Calculated properties

Within DFT (PBEsol), β-Ge3N4 (P63/m) (+0.75% biaxial strain in the (0001) plane) is found to have an average volume per atom of 12.5 Å³ per atom.
Within PET-OMat-S (machine-learned potential), Nd2SbO2 (I4/mmm) (+1% biaxial strain in the (110) plane) is found to have an average volume per atom of 22.4 Å³ per atom.
Within DFT (r2SCAN), beta-CrPO4 (Cmcm) (-3% biaxial strain in the (001) plane) (remark: not the ground state) is found to have a unit-cell edge length a of 5.014 angstrom, a lattice parameter b of 7.542 angstrom, a lattice constant c of 6.310 angstrom, a mass density of 4.091 g/cc, a mean nearest-neighbour distance of 1.590 angstrom and a distance from phosphorus to the closest atom in its first coordination shell of 1.499 angstrom. In the lab, CrPO4 (Cmcm) shows a = 5.165, b = 7.75, c = 6.131 Å (on the paper's own axes).
zinc-blende beryllia was studied in DFT (PBEsol), where its Poisson's ratio (Hill) equals 0.214, its longitudinal sound speed in the polycrystalline material equals 11.82 km/s, its transverse elastic wave velocity in the polycrystal equals 7.130 km/s and its Debye temperature from elastic constants equals 1234 K. In the lab, BeO (P63mc) shows a Poisson's ratio of 0.26 (ceramic), a longitudinal speed of sound of 11.54 km/s (ceramic, 5.6% voids) and a Debye temperature of 1173 K (approximate). In the lab, BeO (wurtzite, P63mc) shows a transverse speed of sound of 7.411 km/s (298 K, Hill average of single-crystal elastic constants, ultrasonic pulse).
Within DFT (PBEsol), Cd$_{3}$SeTe$_{2}$ (Imm2) (under biaxial strain of +0.75% in the (001) plane) is found to have an average volume per atom of 32.2 Å³ per atom.
MnAuP (P-62m) was studied in SevenNet-l3i5 (machine-learned potential) (remark: doubtful: it relaxed to a cell whose proportions differ from the given one's by over 8%), where its ΔH$_{f}$ equals 0.10 eV/atom.
Y$_{3}$CdAlS$_{7}$ (P6$_{3}$) was studied in DFT (PBEsol), where its CBM effective mass equals 0.55 m₀.
PbSiBi$_{2}$ (R3m) was studied in PET-OMat-S (machine-learned potential) (remark: without LO-TO splitting), where its highest phonon wavenumber at q = 0 (without LO–TO splitting) equals 215 1/cm.